Calculated properties

| crystal | space group | system | theory | remark | result | experimental value |
|---|---|---|---|---|---|---|
| Ge2Ga2Se5 | P-3m1 | - | PET-OMat-S (machine-learned potential) | doubtful: it includes the strain energy of another functional's geometry | ΔH_f -0.32 eV/atom | - |
| ScTaO4 | P-4m2 | - | HSEsol | - | calculated smallest direct gap 4.292 eV | - |
| Sc2ZrAs2S2 | Pmmm | - | DFT (PBEsol) | - | ΔH_f -1.38 eV/atom | - |
| Ta2N | I4_1/amd | - | DFT (PBEsol) | - | density of states within about 0.2 eV of the Fermi energy 0.395 states/eV per atom | - |
| GeSn2N4 | P2_1/m | uniaxial [001] strain of +1% | AM05 | doubtful: the gap is so narrow that the bands may be inverted | electron effective mass 0.11 m₀ | - |
| ScInN2 | Pmm2 | +0.75% biaxial strain in the (001) plane | DFT (PBEsol) | - | energy relative to the unstrained structure 1.559 meV per atom; average in-plane normal stress (+ tensile, − compressive) 2.998 GPa | - |
| CuPTe2 | R-3m | - | PET-OMat-S (machine-learned potential) | without LO-TO splitting | top zone-centre optical mode 261 cm-1 | - |
| Ga2AlN3 | Immm | uniaxial [001] strain of -0.5% | optB88-vdW | - | electron effective mass 0.29 m₀ | - |
| Al3As2Sb | Cm | - | SevenNet-0 (machine-learned potential) | - | bulk modulus B 60 GPa | - |
| MgGeN2 | P3m1 | (0001) biaxial strain, ε_∥ = +2%, ε_⊥ = 0 | MACE-MPA-0 (machine-learned potential) | - | energy relative to the unstrained structure 9.251 meV per atom; average in-plane normal stress (+ tensile, − compressive) 5.652 GPa | - |
| CaH2 | Fm-3m | - | PET-MAD-S 1.6 (machine-learned potential) | - | structural energy difference relative to the Pnma form -1.68 meV per atom | - |
| Mg2CdCaSe4 | Cm | (001) in-plane biaxial strain of +3% | DFT (PBEsol) | - | hole effective mass (harmonic mean over directions) 0.684 m₀; energy relative to the unstrained structure 7.097 meV per atom; average in-plane normal stress (+ tensile, − compressive) 1.326 GPa | - |
| Ba2Sb2O5 | P2_1/c | - | SevenNet-l3i5 (machine-learned potential) | without LO-TO splitting | top zone-centre optical mode 655 cm-1 | - |
| InAlPSb | R3m | (0001) in-plane biaxial strain of +4.5% | DFT (PBE) | doubtful | density of states within about 0.2 eV of the Fermi energy 0.059 states/eV per atom | - |
| Mg2HgTe3 | I-4m2 | - | PET-OMat-S (machine-learned potential) | without LO-TO splitting | top zone-centre optical mode 266 cm-1 | - |
| TiSnS4 | - | atomically thin sheet | WC | doubtful | work function 6.40 eV | - |
| CdAs2O6 | P-31m | +1% biaxial strain in the (0001) plane | DFT (r2SCAN) | - | calculated bandgap energy 2.64 eV | - |
| CoPtSi2 | Pmm2 | - | DFT (PBEsol) | doubtful: it includes the strain energy of another functional's geometry | ΔH_f -0.55 eV/atom | - |
| B20 CoSi | P2_13 | (001) in-plane biaxial strain of +1.5% | DFT (PBE) | - | energy relative to the unstrained structure 5.671 meV per atom; average in-plane normal stress (+ tensile, − compressive) 5.563 GPa | - |
| In2GaP3 | P3m1 | - | DFT (PBE) | - | lattice parameter a 4.108 angstrom; unit-cell parameter c 10.09 angstrom; mass per unit volume 4.417 g/cm3; mean nearest-neighbour distance 2.479 angstrom | - |
| PbCdSTe | R3m | - | DFT (PBE) | - | electron effective mass 0.19 m₀ | - |
| TiYAl2O6 | P-3m1 | - | DFT (PBE) | - | lattice parameter a 3.311 angstrom; unit-cell parameter c 11.65 angstrom; mass per unit volume 4.306 g/cm3; mean nearest-neighbour distance 1.935 angstrom | - |
| HfSiO4 | P6_3mc | - | AM05 | doubtful | hole effective mass (harmonic mean over directions) 2.128 m₀ | - |
| NiAs-type MnTe | - | - | DFT (PBE) | - | cell volume per atom 23.6 Å3/atom | volume = 26.62 Å³/atom (diffraction) |
| GaAl2N3 | P3m1 | P3m1 atomic arrangement with 33% mixed pairs | DFT (PBEsol) | - | mass per unit volume 4.260 g/cm3; mean nearest-neighbour distance 1.904 angstrom; lattice parameter a 3.135 angstrom; unit-cell parameter c 15.18 angstrom | - |
| Hf2Zr4CS5 | P3m1 | - | DFT (PBEsol) | - | ΔH_f -1.41 eV/atom | - |
| Rb2PtC2 | P-3m1 | - | hybrid DFT (HSE06) | - | calculated bandgap energy 1.78 eV | - |
| B3P2Sb | Cmc2_1 | - | hybrid DFT (HSE06) | - | calculated smallest direct gap 1.258 eV | - |
| Al2NP | R3m | -0.5% uniaxial strain along [1-100] | DFT (PBEsol) | - | cell volume per atom 14.9 Å3/atom | - |
| BiSbTe3 | C2 | - | SevenNet-l3i5 (machine-learned potential) | doubtful: it relaxed to a cell whose proportions differ from the given one's by over 8% | bulk modulus B 11 GPa | - |
| Ga2AlP3 | P3m1 | - | SevenNet-l3i5 (machine-learned potential) | - | G_Hill 40.15 GPa; Hill Young's modulus E_H 102.7 GPa; elastic stiffness constant C11 139.1 GPa; elastic stiffness constant C12 51.09 GPa; elastic stiffness constant C13 42.00 GPa; elastic stiffness constant C33 150.1 GPa | - |
| Ni | Fm-3m | spins ferromagnetic | RPBE | - | net magnetic moment μ 0.64 μB per atom | Ni (fcc, Fm-3m): saturation moment per atom = 0.61 μB |